Calculated properties

[DFT-PBEsol] SrAgSb [P63/mmc]: calculated density = 6.419 g/cm3, mean nearest-neighbour (NN) spacing = 2.972 Å, lattice parameter a = 4.729 Å, length of lattice vector c = 8.476 Å, ⟨d⟩ from the Sr site to its 14 NNs = 3.568 Å; vs observed: a = 4.762, c = 8.532 Å (diffraction)
[rev-vdW-DF2] AsSeCl [R3m]: calculated density = 4.306 g/cm3, mean nearest-neighbour (NN) spacing = 2.648 Å, lattice parameter a = 3.720 Å, length of lattice vector c = 18.27 Å, ⟨d⟩ from the As site to its 6 NNs = 2.668 Å
[DFT-PBEsol] Ce2BiO2 [I4/mmm]: calculated density = 8.559 g/cm3, mean nearest-neighbour (NN) spacing = 2.544 Å, lattice parameter a = 3.976 Å, length of lattice vector c = 12.79 Å, ⟨d⟩ from the Ce site to its 4 NNs = 2.315 Å; vs observed: a = 4.037, c = 13.746 Å (ThCr2Si2-type, powder, diffraction)
[DFT-r2SCAN] GaB5P6 [P31m]: calculated density = 3.321 g/cm3, mean nearest-neighbour (NN) spacing = 2.002 Å, lattice parameter a = 5.717 Å, length of lattice vector c = 5.470 Å, average distance between Ga and its 4 nearest neighbours = 2.264 Å, average distance between B and its 4 nearest neighbours = 1.992 Å
[DFT-r2SCAN] GePb8C [R3m]: calculated density = 8.262 g/cm3, mean nearest-neighbour (NN) spacing = 2.723 Å, lattice parameter a = 4.543 Å, length of lattice vector c = 58.79 Å, average distance from the Pb site to its first coordination shell = 2.890 Å
[DFT-r2SCAN] Lu2BaO4 [Fd-3m]: calculated density = 7.810 g/cm3, mean nearest-neighbour (NN) spacing = 2.289 Å, lattice parameter a = 9.788 Å, ⟨d⟩ from the Lu site to its 6 NNs = 2.257 Å
[DFT-r2SCAN] GaCd2NaSe4 [I-42m]: calculated density = 4.730 g/cm3, mean nearest-neighbour (NN) spacing = 2.524 Å, lattice parameter a = 6.344 Å, length of lattice vector c = 11.05 Å, average distance between Se and its 4 nearest neighbours = 2.641 Å
[DFT-r2SCAN] Cu3Ru5 [Amm2]: calculated density = 11.17 g/cm3, mean nearest-neighbour (NN) spacing = 2.520 Å, lattice parameter a = 4.271 Å, cell parameter along the b axis = 5.269 Å, length of lattice vector c = 9.196 Å, ⟨d⟩ from the Cu site to its 12 NNs = 2.632 Å
[DFT-PBEsol] AlInHg2Br4 [Cm]: calculated density = 5.550 g/cm3, mean nearest-neighbour (NN) spacing = 2.603 Å, lattice parameter a = 6.257 Å, cell parameter along the b axis = 12.82 Å, length of lattice vector c = 6.522 Å, conventional-cell β = 99.34 °
[DFT-HSE06] tristrontium silicate [P-43m]: calculated density = 4.319 g/cm3, mean nearest-neighbour (NN) spacing = 2.046 Å, lattice parameter a = 5.224 Å, ⟨d⟩ from the Sr site to its 6 NNs = 2.565 Å
[DFT-r2SCAN] AgIrTi2 [P4/mmm]: calculated density = 10.39 g/cm3, mean nearest-neighbour (NN) spacing = 2.743 Å, lattice parameter a = 4.598 Å, length of lattice vector c = 2.992 Å, ⟨d⟩ from the Ti site to its 8 NNs = 2.743 Å
[DFT-HSE06] RbSnH [P21/m]: calculated density = 3.662 g/cm3, mean nearest-neighbour (NN) spacing = 2.150 Å, lattice parameter a = 5.738 Å, cell parameter along the b axis = 4.674 Å, length of lattice vector c = 7.491 Å, conventional-cell β = 112.2 °
[DFT-r2SCAN] PtAg5 [Pmmm]: calculated density = 12.08 g/cm3, mean nearest-neighbour (NN) spacing = 2.837 Å, lattice parameter a = 2.861 Å, cell parameter along the b axis = 4.101 Å, length of lattice vector c = 8.607 Å, ⟨d⟩ from the Pt site to its 12 NNs = 2.863 Å
[DFT-r2SCAN] Ni8Pt2FeMn [C2/m]: calculated density = 11.38 g/cm3, mean nearest-neighbour (NN) spacing = 2.495 Å, lattice parameter a = 7.272 Å, cell parameter along the b axis = 7.297 Å, length of lattice vector c = 5.639 Å, conventional-cell β = 108.8 °
[DFT-r2SCAN] Sc2SeTe [R-3m]: calculated density = 5.387 g/cm3, mean nearest-neighbour (NN) spacing = 2.769 Å, lattice parameter a = 4.001 Å, length of lattice vector c = 19.78 Å, ⟨d⟩ from the Te site to its 6 NNs = 2.999 Å
[DFT-r2SCAN] ZnHg5S5Te [Cm]: calculated density = 6.983 g/cm3, mean nearest-neighbour (NN) spacing = 2.426 Å, lattice parameter a = 20.94 Å, cell parameter along the b axis = 4.039 Å, length of lattice vector c = 7.723 Å, conventional-cell β = 99.04 °